First-principles data

With r2SCAN, we obtain for Ag3In3SeTe5 (Cm) a bulk modulus K of 55 GPa.
Calculations on SnHgZn3S3Te2 (Cm) with r2SCANh yield a cell volume per atom of 25.8 A^3/atom.
Calculations on Hg3SSe2 (P3m1) (on the lattice of Cd3SSe2) with LAK yield a calculated band-gap energy of 0.00 eV.
With HSE06, we obtain for MgLaZn (P-62m) (remark: without LO-TO splitting) a highest-frequency Γ mode without LO–TO splitting of 242 cm^-1.
With PBEsol+SOC, we obtain for C2N2S2Zn (C2/m) a calculated band-gap energy of 3.17 eV.
Calculations on CoFe8 (I4/mmm) with EAM (force field) yield an elastic stiffness c11 of 207.0 GPa, an elastic stiffness c12 of 25.22 GPa, an elastic stiffness c13 of 110.6 GPa, an elastic stiffness c33 of 127.9 GPa and an elastic stiffness c44 of 83.82 GPa.
Calculations on chalcopyrite CdGeP2 (I-42d) (+0.5% biaxial strain in the (001) plane) with HSE06 yield a cell volume per atom of 22.6 A^3/atom. When unstrained CdGeP2 (I-42d) is measured, the volume is 22.15 Å³/atom (diffraction).
Calculations on Al5As2PSb2 (Imm2) with PBEsol (remark: doubtful) yield an average electron effective mass of 0.34 m0.
With PBEsol, we obtain for CaHf2Ir2 (I4/mmm) a bulk modulus K of 132 GPa.
Calculations on AsGaInP (P3m1) with PBEsol yield a calculated band-gap energy of 0.26 eV.
With PBEsol, we obtain for Mg2S3Te2Zn3 (R3m) a calculated direct gap Eg,dir of 0.625 eV.
With PBEsol, we obtain for O6SbTeTl (P312) ((0001) plane strained biaxially by +2%, remaining dimensions unchanged) a low-frequency dielectric constant of 12.6.
With HISS+SOC, we obtain for AgGaSi5 (P4/mmm) a DOS near EF (about ±0.2 eV) of 0.346 states/eV per atom.
Calculations on NaCl-type OSr with HSE06 yield a calculated band-gap energy of 4.79 eV. In experiments on it, the band gap is 5.7 eV.
With HSE06, we obtain for F5FrPb2 (I4/mmm) a cell volume per atom of 21.3 A^3/atom.
Calculations on Ga5InN6 (P3m1) with PBEsol (remark: doubtful: two programs disagree under PBEsol) yield an enthalpy of formation of -0.45 eV per atom.